Computed values

Crystal & Symmetry & experiment & Functional & Enthalpy of formation [eV atom⁻¹] \\
\hline
Zr6C2N & C2/m, no. 12 & - & r2SCAN & -0.92 \\
PrCoGe2 & Cmcm, no. 63 & - & r2SCAN & -0.64 \\
ε1-copper germanide & - & - & OFR2 & 0.01 \\
CuZnGaSe3 & Cm, no. 8 & - & HSE06 & -0.70 \\
Ti3InH & Pm-3m, no. 221 & - & r2SCAN & -0.34 \\
InGaAl2O6 & C2/c & - & r2SCAN & -2.54 \\
Sr3CdO4 & Pm-3m, no. 221 & - & r2SCANh & -2.50 \\
Mg4Ta6O19 & I23, no. 197 & - & r2SCAN+rVV10 & -2.97 \\
Ho3Pt7Ge4 & C2/m, no. 12 & - & r2SCAN & -1.02 \\
Ni7Ge3 & C2/m, no. 12 & - & r2SCAN & -0.22 \\
titanium silicocarbide MAX phase & - & - & rev-vdW-DF2 & -0.91 \\
Sr2ZnTeO6 & C2/m & - & r2SCAN & -2.25 \\
CaLu2O4 & Fd-3m, no. 227 & - & HSE06 & -3.46 \\
ScRu3Al2 & P-3m1, no. 164 & - & PBEsol & -0.58 \\
Mn3Al2Ge3O12 garnet & - & - & r2SCAN+U & -2.36 \\
anti-CdI2-type Ti2O & P-3m1 & - & r2SCAN+D4 & -2.01 \\
Sc2Cu5Ga3 & Cmc21, no. 36 & - & r2SCAN & -0.34 \\
BaGa2O3S & Imm2, no. 44 & - & HSE06 & -2.08 \\
HfVF6 & Fm-3m, no. 225 & - & r2SCAN & -3.69 \\
Zr6MoZn5 & Cmmm, no. 65 & - & r2SCAN & -0.28 \\
YNi2Ga2 & I4/mmm, no. 139 & - & r2SCAN+rVV10 & -0.59 \\
Zr5Pb3Sn & P63/mcm, no. 193 & - & r2SCAN & -0.46 \\
GdPd3 & Pm-3m & formation enthalpy = -319 kJ/mol (powder, direct synthesis calorimetry) & r2SCAN & -0.85 \\
Cs2Ag2HfS4 & P42/mcm, no. 132 & - & r2SCAN+rVV10 & -1.24 \\
Sc3Al5O12 & Ia-3d, no. 230 & - & PBE0 & -3.36 \\
K3In4Bi4 & I4/mmm, no. 139 & - & LDA & -0.25 \\
Hf3Al4C6 & R-3m, no. 166 & - & r2SCAN & -0.61 \\
Cd3BeTe4 & I-42m, no. 121 & - & r2SCAN0 & -0.63 \\
Li2HgSiTe4 & I-42m & - & HSE06 & -0.56 \\
MgGeP2 & I-42d & - & r2SCAN+rVV10 & -0.39 \\
CuAl2AsSe2 & I-4m2, no. 119 & - & r2SCAN & -0.70 \\
CsGdZnO3 & Cmcm, no. 63 & - & r2SCAN & -2.40 \\